Computed values

We ran SevenNet-l3i5 (machine-learned potential) on the (110) surface of MoFe2Pt3 (P4/mmm) (7.6 Å film) and found that its surface energy is 2.25 J/m².
We ran DFT-r2SCAN on NbCoNi3Ag (R3m) and found that its energy of formation is -0.03 eV per atom.
We ran DFT-r2SCAN on K2Sr2STe2 (Immm) and found that its energy of formation is -1.64 eV per atom.
When wolframite-type MgMoO4 is calculated with DFT-HSE06, the calculated widest gap near the Fermi level is 3.907 eV and the calculated gap between filled and empty levels is 3.907 eV. Experimentally, MgMoO4 (C2/m) has a band gap of 4.97 eV (single crystal, optical absorption edge).
When a sheet of Hf2SSe3 (P2/m) (1 layer) is calculated with rVV10, the hole mass (harmonic mean over directions) is 0.192 m_e.
When a neutral nitrogen vacancy (V_N) (next to 3 Hf, 1 Sc and 2 Zr) in ScHf2ZrN4 (P2/m) (32-atom supercell, elemental reference states) is calculated with DFT-r2SCAN (remark: doubtful), the defect formation energy is 3.81 eV.
When ordered Mg0.5Hg0.5Te (C2/c) is calculated with PBE0, the calculated widest gap near the Fermi level is 2.837 eV and the calculated gap between filled and empty levels is 2.837 eV.
When NbFe3 (Pm-3m) is calculated with DFT-r2SCAN, the net moment is 1.21 μB per atom.
We ran MACE-MPA-0 (machine-learned potential) on Ti3InN(010) (C2/m) (8.3 Å thick film) and found that its surface energy is 1.53 J/m².
When RbYIn2I6 (R3) is calculated with SCAN, the calculated band gap is 2.77 eV.
We ran EAM (force field) on AgCu3Al2(11-20) (P3m1) (4.1 Å thick film) and found that its surface energy is 1.46 J/m².
When ordered In0.5Ga0.5S0.5Se0.5 (P2/m) is calculated with DFT-HSE06, the calculated widest gap near the Fermi level is 2.045 eV and the calculated gap between filled and empty levels is 2.045 eV.